CdCoIrSi (P4mm, tetragonal) | optB88-vdW | calculated band-gap energy 0.00 eV
Al5InAs6 (Cm), (010) surface, 12.2 Å film | DFT (r2SCAN) | calculated band-gap energy 1.29 eV
ordered W₀.₅Mo₀.₅SSe (Pm, monoclinic) | HSE06@PBE | calculated band-gap energy 1.33 eV [experiment: W0.5Mo0.5SSe (alloy, P63/mmc): optical gap = 1.74 eV (nanostructure, UV-Vis absorbance)]
Hg2TeS (P-4m2) | PBE0 | calculated band-gap energy 0.00 eV
ordered Zr₁.₅Ti₀.₅N(010) surface (Amm2, orthorhombic), film thickness 11.5 Å | DFT (r2SCAN) | calculated band-gap energy 0.00 eV
GeSiO4 (Pmn21) | DFT (PBEsol) | calculated band-gap energy 2.89 eV
Ag2S (Cmcm), (010) surface, 10.4 Å film | DFT (PBEsol) | calculated band-gap energy 1.12 eV [experiment: bulk Ag2S (P21/c): band gap = 1.0 eV (300 K)]
Al₄WTi(010) surface (Amm2, orthorhombic), film thickness 3.9 Å | r2SCAN+SOC | calculated band-gap energy 0.00 eV
rutile vanadium dioxide(100) surface, film thickness 9.1 Å | RPBE | calculated band-gap energy 0.00 eV [experiment: bulk VO2 (phase not stated): band gap = 0.6 eV (insulating phase)]
Sn₂ZnNa₆(010) surface (C2/m, monoclinic), film thickness 8.2 Å | DFT (r2SCAN) | calculated band-gap energy 0.00 eV
SnC₃Si₈ (Cm, monoclinic) | DFT (r2SCAN) | calculated band-gap energy 0.62 eV
MoW₂S₅Se (Cm, monoclinic), 2D sheet, 1 monolayer | HSE06@PBE | calculated band-gap energy 2.39 eV
ordered In₁.₅Al₀.₅O₃ (R3, rhombohedral) | hybrid DFT (HSE06) | calculated band-gap energy 3.66 eV
Cu₅In₃O₄(100) surface (P2, monoclinic), film thickness 4.5 Å | DFT (PBEsol) | calculated band-gap energy 0.47 eV
ordered Sn₀.₅Ge₀.₅Te(010) surface (Cm, monoclinic), film thickness 8.6 Å | rev-vdW-DF2 | calculated band-gap energy 0.52 eV
BiCaS₂F (P4/nmm, tetragonal), 2D sheet, layer count 2 | HSE06@PBE (remark: doubtful: the k-points may have missed a band edge, or a crossing of bands) | calculated band-gap energy 0.91 eV
ordered HfGe₀.₅Si₁.₅ (C2, monoclinic) | DFT (r2SCAN) | calculated band-gap energy 0.00 eV
YTh (P4/mmm) | DFT (r2SCAN) | calculated band-gap energy 0.00 eV
3R-MoSSe (R3m), sheet, 2 layers | rev-vdW-DF2 | calculated band-gap energy 0.76 eV [experiment: MoSSe (P3m1): optical gap = 1.68 eV (film, 1 layer, photoluminescence)]
Si2CN4 (Aea2) | HSE06@PBE | calculated band-gap energy 5.75 eV
magnesium titanate(100) surface (C2/m, monoclinic), film thickness 12.7 Å | DFT (PBE) | calculated band-gap energy 3.37 eV [experiment: bulk MgTiO3 (R-3): band gap = 3.7 eV (298 K)]
Ba₂PCl(112̄0) surface (R3̄m, rhombohedral), film thickness 4.6 Å | HSE06@PBE | calculated band-gap energy 1.92 eV
SnSi2 (I-4m2) | HSE06@PBE | calculated band-gap energy 0.77 eV
seifertite (SiO2) (Pbcn) | PBE+D3 | calculated band-gap energy 5.53 eV [experiment: SiO2 (phase not stated): band gap = 9.0 eV (300 K)]
ordered W₀.₇₅Mo₀.₂₅O₂ (Imm2, orthorhombic) | HSE03 | calculated band-gap energy 1.16 eV
Sn₂MoS₆ (R3̄, rhombohedral), 2D sheet, 1 monolayer | DFT-LDA | calculated band-gap energy 0.00 eV
NiLiSSe(112̄0) surface (P3m1, trigonal), film thickness 6.9 Å | DFT (PBEsol) | calculated band-gap energy 0.00 eV
NiAs-type titanium monosulfide(101̄0) surface, film thickness 11.0 Å | DFT (r2SCAN) | calculated band-gap energy 0.00 eV
orthorhombic GeS (Pnma), sheet, 3 layers | HSE06@PBE | calculated band-gap energy 2.01 eV [experiment: GeS (Pnma): band gap = 1.6 eV (nanostructure, 60 layers, absorption edge)]
ScGaO3 (R3c) | DFT (PBE) | calculated band-gap energy 3.57 eV
Sn2CGe (P63mc), (10-10) surface, 10.1 Å film | DFT (PBEsol) | calculated band-gap energy 0.00 eV
NbTaHfC₃(110) surface (I4mm, tetragonal), film thickness 9.0 Å | DFT (PBEsol) | calculated band-gap energy 0.00 eV